Formula; Symmetry; System; Functional; Remark; Result; lab value
Y2Co2RhSn; C2/m; -; DFT (r2SCAN); doubtful: it relaxed to a cell whose proportions differ from the given one's by over 8%; total magnetic moment per atom 0.45 μB per atom; -
Sr2Au2ZnSi5; Amm2; -1% uniaxial strain along [100]; hybrid DFT (HSE06); -; calculated VBM–CBM gap 0.00 eV; -
HfTe2; P6_3mc; -; DFT (LDA); -; near-Fermi-level density of states (DOS, window half-width ≈ 0.2 eV) 0.334 states/eV per atom; -
Ba2LaNbO6; C2/m; +1% uniaxial strain along [010]; DFT (r2SCAN); -; V/N 16.3 Å3/atom; unstrained Ba2LaNbO6 (C2/m): volume 15.61 Å³/atom (300 K, diffraction)